MnFeCo6 (P4/mmm) by PBEsol -> volume per atom 10.4 Å³/atom
Ir2Ni (No. 164) by PBEsol -> near-Fermi-level density of states (DOS, window half-width ≈ 0.2 eV) 1.303 states/eV per atom, mean magnitude of the group velocity on the Fermi surface 3.915 10⁵ m/s
Al5GaAs6 (P31m) by GFN1-xTB (tight binding) -> bulk modulus B_0 65 GPa
O4TiZr (No. 115), at p = 8 GPa by revTPSS -> calculated smallest direct gap 2.543 eV [experimental value: O4TiZr (alloy, Pbcn) at ambient pressure: band gap 3.65 eV (diffuse reflectance at room temperature)]
C3PbSi2 (No. 44) by PET-MAD-S 1.6+D3(BJ) (machine-learned potential) -> lowest optical phonon frequency at Γ (imaginary shown as negative) 153.2 cm-1
MgGeN2 (P3m1) by GW (G₀W₀@PBE) -> calculated band-gap energy 0.79 eV [experimental value: MgGeN2 (Pna21): band gap 4.28 eV (film, optical transmittance)]
hexagonal Br3CdCs by PET-OMat-S (machine-learned potential) -> volume per atom 37.6 Å³/atom [experimental value: Br3CdCs (P63mc): volume 34.87 Å³/atom (293 K, diffraction)]
Al3AsP2 (No. 156) by r2SCAN -> conduction-band effective mass 0.32 m_0
C2PTa (No. 156) by PBE+D3(BJ) -> formation energy 0.42 eV atom⁻¹
β-SnS (Cmcm), +1.2% uniaxial strain along [001] by LDA -> conduction-band effective mass 0.20 m_0 [experimental value: unstrained SnS (orthorhombic, Pnma): electron mass 0.45 m_e (density-of-states)]
AsKO2 (No. 57) by PBEsol -> lowest optical phonon frequency at Γ (imaginary shown as negative) 39.49 cm-1, average high-frequency dielectric constant 3.252, static refractive index n(0) averaged over directions 1.803
NaO (No. 71), ε_biax = -1.2% in the (010) plane by PET-MAD-S 1.6+D3(BJ) (machine-learned potential) -> E_strain 1.306 meV/atom, ⟨σ_∥⟩ (tension positive) -1.403 GPa
Ni by LDA -> near-Fermi-level density of states (DOS, window half-width ≈ 0.2 eV) 1.609 states/eV per atom, mean magnitude of the group velocity on the Fermi surface 2.949 10⁵ m/s, spin polarization around the Fermi energy -79.08 %, G_Hill 108.8 GPa, Young's modulus (Voigt–Reuss–Hill average) 285.3 GPa, elastic tensor component C11 337.8 GPa [experimental value: shear modulus 73 GPa (approximate, sample dependent), Young's modulus 207 GPa (fcc, average), C11 244 GPa (fcc, single crystal)]
CrSbTi (No. 189) by rev-vdW-DF2 -> magnetic moment 0.63 Bohr magnetons per atom
Al2BiLaO6 (No. 121), under uniaxial strain of -1.5% in the [001] direction by r2SCAN -> volume per atom 10.7 Å³/atom
GeMoSi (No. 107) by r2SCAN -> G_Hill 167.0 GPa, Young's modulus (Voigt–Reuss–Hill average) 389.7 GPa, elastic tensor component C11 369.8 GPa, elastic tensor component C12 112.0 GPa, elastic tensor component C13 89.71 GPa, elastic tensor component C33 433.4 GPa
C2GePb3 (No. 156) by PBE -> volume per atom 23.6 Å³/atom
MoNTa (No. 129) by AM05 -> near-Fermi-level density of states (DOS, window half-width ≈ 0.2 eV) 0.248 states/eV per atom
AlPt3 (No. 221) by PBEsol -> volume per atom 14.6 Å³/atom
NiAs-type FeTe by PBE -> mass density 8.196 g/cm3, mean nearest-neighbour distance 2.613 Å, cell length a 4.116 Å, cell length c 5.065 Å, average distance from the Fe site to its 8 nearest neighbors 2.653 Å [experimental value: a = 3.808, c = 5.662 Å (NiAs type); FeTe (P4/nmm): density 6.8 g/cm³]
TiAlAs2 (P-4m2) by TPSS -> magnetic moment 0.25 Bohr magnetons per atom
AuPb2Sn2 (Aea2) by RPBE -> near-Fermi-level density of states (DOS, window half-width ≈ 0.2 eV) 0.492 states/eV per atom
NbRu2Ta (No. 123) by PBEsol (remark: doubtful) -> mean magnitude of the group velocity on the Fermi surface 3.848 10⁵ m/s
Co6FeNi7 (P4/mmm) by MEAM (force field) (remark: without LO-TO splitting) -> highest Γ-point phonon frequency 300 cm-1